Computed values

Within PBE, Co2PBr (P-6m2) (-1.5% biaxial strain in the (0001) plane) (remark: doubtful) is found to have a density of states within about 0.2 eV of the Fermi level of 0.448 states/eV per atom. FeNiB (Ima2) (at 16 GPa) was studied in PBEsol, where its density of states within about 0.2 eV of the Fermi level equals 0.767 states/eV per atom, its spin polarisation near the Fermi level equals -31.26 % and its largest spin moment on one atom equals 1.633 μB. SnMoS4 (Cm) was studied in r²SCAN+rVV10, where its density of states within about 0.2 eV of the Fermi level equals 0.291 states/eV per atom. Within PBE, CrFeCo4Ge2 (R-3m) (on the lattice of CrFeRh4Ge2) (remark: doubtful) is found to have a density of states within about 0.2 eV of the Fermi level of 0.396 states/eV per atom and a spin polarisation near the Fermi level of 78.48 %. Bi4P3Cl3 (C2/m) (-2.25% biaxial strain in the (001) plane) was studied in LDA, where its density of states within about 0.2 eV of the Fermi level equals 0.328 states/eV per atom. cubic NbC was studied in PBE, where its density of states within about 0.2 eV of the Fermi level equals 0.371 states/eV per atom and its mean Fermi velocity equals 7.999 10⁵ m/s. Within rev-vdW-DF2, LaPd2P2 (I4/mmm) is found to have a density of states within about 0.2 eV of the Fermi level of 0.287 states/eV per atom. An atomically thin sheet of MoVS4 (-1% uniaxial strain in its plane, at right angles to a shortest lattice vector) was studied in r²SCAN, where its density of states within about 0.2 eV of the Fermi level equals 0.452 states/eV per atom, its energy relative to the unstrained cell equals 1.107 meV/atom and its uniaxial stress, positive in tension equals -1.151 N/m. When unstrained SrRuO3 (Pnma) is measured, the ordered moment is 1.4 μB (for Ru, neutron powder diffraction). Within PBEsol, SrRuO3 (I4/mcm) (+1% biaxial strain in the (001) plane) is found to have a density of states within about 0.2 eV of the Fermi level of 0.587 states/eV per atom, a spin polarisation near the Fermi level of -18.46 %, a largest spin moment on one atom of 0.815 μB, an energy relative to the unstrained cell of 2.266 meV/atom and a mean in-plane stress, positive in tension of 2.851 GPa. PbCdSSe (Pmm2) was studied in AM05, where its density of states within about 0.2 eV of the Fermi level equals 0.041 states/eV per atom. Within optB88-vdW, Cs4Ge3S3 (Fmm2) (on the lattice of Cs4Si3S3) (remark: doubtful) is found to have a density of states within about 0.2 eV of the Fermi level of 0.270 states/eV per atom. Zr2TiPdSi4 (Pm) (+1.2% biaxial strain in the (010) plane) was studied in PBE, where its density of states within about 0.2 eV of the Fermi level equals 0.557 states/eV per atom.